## monoclinic PbTe₃S in Cm
rev-vdW-DF2 results
density: 6.521 g/cm³
mean distance to the nearest neighbour: 2.859 Å
lattice constant a: 12.21 Å
lattice constant b: 4.180 Å
lattice constant c: 13.10 Å
β of the conventional cell: 108.5 °

## tetragonal Ag₄PdNiSn₂ in P-4m2
DFT-PBEsol results
density: 10.32 g/cm³
mean distance to the nearest neighbour: 2.762 Å
lattice constant a: 4.179 Å
lattice constant c: 7.681 Å
mean distance from the Pd site to its 12 nearest neighbours: 2.810 Å

## tetragonal Hg₂Ca₂AsSb in P4mm
DFT-PBE results
density: 5.889 g/cm³
mean distance to the nearest neighbour: 2.851 Å
lattice constant a: 5.676 Å
lattice constant c: 5.934 Å
mean distance from the Hg site to its first shell of neighbours: 2.776 Å

## hexagonal tungsten carbide
DFT-PBEsol results
density: 15.81 g/cm³
mean distance to the nearest neighbour: 2.191 Å
lattice constant a: 2.899 Å
lattice constant c: 2.827 Å
mean distance from the C site to its 6 nearest neighbours: 2.191 Å
expt.: density 15.6 g/cm³ (hexagonal), a = 2.916, c = 2.844 Å (hexagonal)

## Zr3Hf3N8 in Imm2
DFT-PBE results
density: 8.053 g/cm³
mean distance to the nearest neighbour: 2.129 Å
lattice constant a: 6.441 Å
lattice constant b: 6.465 Å
lattice constant c: 9.124 Å
mean distance from the Hf site to its first shell of neighbours: 2.181 Å

## hexagonal TaMoN₂Br₂ in P-6m2
PBE+D3(BJ) results
density: 8.323 g/cm³
mean distance to the nearest neighbour: 2.372 Å
lattice constant a: 3.130 Å
lattice constant c: 10.93 Å
mean distance from the Br site to its 3 nearest neighbours: 2.619 Å

## orthorhombic CdZnSeO in I2₁2₁2₁
DFT-PBE results
density: 5.813 g/cm³
mean distance to the nearest neighbour: 2.201 Å
lattice constant a: 5.254 Å
lattice constant b: 5.474 Å
lattice constant c: 10.84 Å
mean distance from the O site to its 4 nearest neighbours: 2.139 Å

## tetragonal ordered CdSe₀.₅Te₀.₅ in P-4m2
DFT-PBE results
density: 5.420 g/cm³
mean distance to the nearest neighbour: 2.749 Å
lattice constant a: 4.543 Å
lattice constant c: 6.404 Å
shortest distance from Cd to another atom: 2.717 Å

## rhombohedral HfSnSe₄ in R-3m
DFT-PBEsol results
density: 7.094 g/cm³
mean distance to the nearest neighbour: 2.760 Å
lattice constant a: 4.550 Å
lattice constant c: 24.01 Å
mean distance from the Se site to its 10 nearest neighbours: 3.182 Å

## rock-salt scandium nitride
DFT-PBE results
density: 4.246 g/cm³
lattice constant a: 4.518 Å
mean distance from the Sc site to its 6 nearest neighbours: 2.259 Å
expt.: density 4.21 g/cm³ (cubic, theoretical (fully dense) density), a = 4.498 Å (powder X-ray diffraction)

## hexagonal CaMnS₃ in P6₃mc
DFT-PBE results
density: 3.103 g/cm³
mean distance to the nearest neighbour: 2.433 Å
lattice constant a: 6.406 Å
lattice constant c: 5.757 Å
mean distance from the Ca site to its 12 nearest neighbours: 3.317 Å

## Al3PAs2 in Cc
DFT-PBEsol results
density: 3.284 g/cm³
mean distance to the nearest neighbour: 2.402 Å
lattice constant a: 6.869 Å
lattice constant b: 11.90 Å
lattice constant c: 6.868 Å
β of the conventional cell: 109.4 °

## cubic Cu₇Ni in Fm-3m, -1.6% biaxial strain in the (001) plane
DFT-PBEsol results
density: 9.440 g/cm³
mean distance to the nearest neighbour: 2.471 Å
shortest distance from Ni to its first shell of neighbours: 2.471 Å
longest distance from Ni to its first shell of neighbours: 2.518 Å
strain normal to the (001) plane: 2.155 %

## Ge2HfTiO6 in Fm-3m
DFT-r2SCAN results
density: 6.256 g/cm³
mean distance to the nearest neighbour: 2.113 Å
lattice constant a: 7.918 Å
mean distance from the Ge site to its 12 nearest neighbours: 2.800 Å

## tetragonal ordered CdSe₀.₈Te₀.₂ in I-4m2
DFT-PBEsol results
density: 5.683 g/cm³
mean distance to the nearest neighbour: 2.660 Å
lattice constant a: 4.379 Å
lattice constant c: 30.65 Å
mean distance from the Cd site to its 4 nearest neighbours: 2.673 Å

## tetragonal ordered Ga₀.₈Al₀.₂N in I-4m2
DFT-PBE results
density: 5.412 g/cm³
mean distance to the nearest neighbour: 1.950 Å
lattice constant a: 3.198 Å
lattice constant c: 22.56 Å
mean distance from the N site to its 4 nearest neighbours: 1.957 Å

## trigonal ordered Ga₀.₅Al₀.₅P in P3m1
DFT-r2SCAN results
density: 3.232 g/cm³
mean distance to the nearest neighbour: 2.363 Å
lattice constant a: 3.852 Å
lattice constant c: 25.37 Å
mean distance from the P site to its 4 nearest neighbours: 2.365 Å

## zinc-blende mercury selenide, +1.5% biaxial strain in the (001) plane
DFT-r2SCAN results
density: 7.807 g/cm³
mean distance to the nearest neighbour: 2.684 Å
shortest distance from Hg to its first shell of neighbours: 2.684 Å
longest distance from Hg to its first shell of neighbours: 2.684 Å
strain normal to the (001) plane: -2.347 %
expt.: unstrained HgSe (tiemannite, F-43m): density 8.2 g/cm³

## tetragonal perovskite barium titanate
DFT-PBE results
density: 5.823 g/cm³
mean distance to the nearest neighbour: 2.088 Å
lattice constant a: 3.986 Å
mean distance from the Ba site to its 4 nearest neighbours: 2.802 Å
expt.: density 5.9 g/cm³ (single crystal, given as specific gravity), a = 4, c = 4.03 Å (tetragonal perovskite (E2_1))

## monoclinic Y₂Ru₃Fe₃Si₄ in P2/m
DFT-PBEsol results
density: 7.177 g/cm³
mean distance to the nearest neighbour: 2.456 Å
lattice constant a: 5.158 Å
lattice constant b: 7.261 Å
lattice constant c: 5.296 Å
β of the conventional cell: 117.4 °

## Ga2Si2O7 in C2/c
DFT-PBEsol results
density: 4.178 g/cm³
mean distance to the nearest neighbour: 1.665 Å
lattice constant a: 6.971 Å
lattice constant b: 7.940 Å
lattice constant c: 9.431 Å
β of the conventional cell: 110.5 °

## monoclinic CuScW₂O₈ in P2
DFT-PBEsol results
density: 7.423 g/cm³
mean distance to the nearest neighbour: 1.896 Å
lattice constant a: 4.754 Å
lattice constant b: 5.728 Å
lattice constant c: 4.964 Å
β of the conventional cell: 90.85 °

## ZrHfSi2 in Pmmm
DFT-PBE results
density: 7.522 g/cm³
mean distance to the nearest neighbour: 2.727 Å
lattice constant a: 3.807 Å
lattice constant b: 3.906 Å
lattice constant c: 4.839 Å
mean distance from the Hf site to its 12 nearest neighbours: 2.971 Å

## cubic lithium oxide in Pn-3m
DFT-PBE results
density: 1.371 g/cm³
mean distance to the nearest neighbour: 1.805 Å
lattice constant a: 4.167 Å
mean distance from the Li site to its 2 nearest neighbours: 1.805 Å
expt.: Li2O (CaF2 type, Fm-3m): density 2.013 g/cm³

## monoclinic ordered Zr₀.₅Hf₀.₅O₂ in P2₁/c
DFT-PBEsol results
density: 7.333 g/cm³
mean distance to the nearest neighbour: 2.085 Å
lattice constant a: 5.817 Å
lattice constant b: 4.841 Å
lattice constant c: 5.816 Å
β of the conventional cell: 112.6 °

## cubic MgCdGa₄O₈ in F-43m, -1% biaxial strain in the (001) plane
DFT-PBE results
density: 5.686 g/cm³
mean distance to the nearest neighbour: 2.024 Å
shortest distance from Mg to its first shell of neighbours: 2.032 Å
longest distance from Mg to its first shell of neighbours: 2.032 Å
strain normal to the (001) plane: 1.320 %

## HfSi3C4 in P3m1
DFT-PBEsol results
density: 5.543 g/cm³
mean distance to the nearest neighbour: 1.919 Å
lattice constant a: 3.188 Å
lattice constant c: 10.58 Å
mean distance from the Hf site to its 4 nearest neighbours: 2.098 Å

## tetragonal CdCuO₂ in P4/mmm
DFT-PBE results
density: 7.195 g/cm³
mean distance to the nearest neighbour: 2.084 Å
lattice constant a: 3.885 Å
lattice constant c: 3.180 Å
mean distance from the Cd site to its 8 nearest neighbours: 2.510 Å

## trigonal RhCo in P3m1, P3m1 order with 38% unlike pairs
DFT-PBEsol results
density: 11.00 g/cm³
mean distance to the nearest neighbour: 2.515 Å
lattice constant a: 2.610 Å
lattice constant c: 16.57 Å

## KAg3Li4S4 in P-43m
DFT-PBE results
density: 3.629 g/cm³
mean distance to the nearest neighbour: 2.623 Å
lattice constant a: 6.191 Å
mean distance from the K site to its 4 nearest neighbours: 2.864 Å

## cubic mercury telluride in F-43m
DFT-PBE results
remark: doubtful
density: 7.392 g/cm³
expt.: density 8.17 g/cm³

## trigonal PbWS₂Te₂ in P3m1
rev-vdW-DF2 results
density: 8.157 g/cm³
mean distance to the nearest neighbour: 2.858 Å
lattice constant a: 3.276 Å
lattice constant c: 15.56 Å
mean distance from the Pb site to its 12 nearest neighbours: 3.429 Å